Computed values

Q: What does PBE give for Ta3NbC4 in Pmmm (+1.5% uniaxial strain along [001], other dimensions held)?
A: The average distance from each atom to its closest neighbor is 2.232 Å, the shortest bond length from Ta to its first coordination sphere is 2.232 Å and the largest Ta–ligand distance in the first coordination shell is 2.267 Å.

Q: What does PBEsol give for rock-salt LaS in Fm-3m?
A: The mean atomic volume is 24.4 Å3/atom.
When it is measured, the volume is 25.08 Å³/atom (diffraction).